DFT results

When α-YAl$_{3}$ (face: (0 0 1)) is calculated with r2SCAN meta-GGA, the (001) surface energy (lowest-energy termination) is 1.40 J m⁻².
When CaRhIn (101) [Pnma, no. 62] is calculated with r2SCAN+rVV10, the workfunction is 3.1 eV.
We ran G₀W₀@r2SCAN on CdBeO2 [I-42d] and found that its quasi-particle gap from single-shot GW is 3.42 eV.
We ran DFT (PBEsol) on Sc5Ge4 [Pnma] and found that its enthalpy of formation is -0.9 eV/atom.
When Rb$_{3}$TaO$_{4}$ [I$\bar{4}$2m, no. 121] is calculated with r2SCAN meta-GGA, the ion-clamped dielectric constant (r²SCAN) is 2.56.
We ran r2SCAN meta-GGA on ZnMn$_{2}$Te$_{4}$ [Fd$\bar{3}$m, no. 227] and found that its lowest energy change on exchanging the positions of two dissimilar atoms is 0.72 eV.
When Nd$_{3}$S$_{2}$Br$_{5}$ [Pnma, no. 62] is calculated with G₀W₀@r2SCAN (remark: 4f levels left out), the G0W0-corrected r2SCAN minimum direct band gap is 4.77 eV and the lowest direct bandgap relative to the fundamental bandgap (one-shot GW from r2SCAN) is 0.02 eV.
When Rb$_{2}$SbBr$_{5}$ (211) [I4mm, no. 107] is calculated with r2SCAN+rVV10, the surface energy γ is 0.2 J m⁻².
When V [Pm$\bar{3}$m, no. 221] (spin-paired calculation) is calculated with r2SCAN meta-GGA, the average volume per atom is 13 Å³/atom. In the lab, V (Im-3m) shows a volume of 13.86 Å³/atom (diffraction).
When rocksalt ScSb is calculated with DFT (PBEsol), the area-weighted mean surface energy from the Wulff construction is 0.654 J m⁻², the Wulff area ratio A$_{hkl}$/A$_{total}$ for the dominant form is 100 %, the equilibrium morphology flatness is 1, the elongation of the crystal's equilibrium form is 1, the ECS sphericity is 0.81 and the E$_{form}$ (5 nm NP) is -0.841 eV/atom.
When SrMnSbF [P4/nmm, no. 129] is calculated with r2SCAN+rVV10, the theoretical energy gap is 0.9 eV.
We ran r2SCAN+rVV10 on Cs8AgCu16V7Se32 [P1] and found that its mass per unit volume is 5.10 g/cm³, its formation energy with respect to competing phases is 30 meV atom⁻¹ and its atomisation energy per atom is 3.84 eV/atom.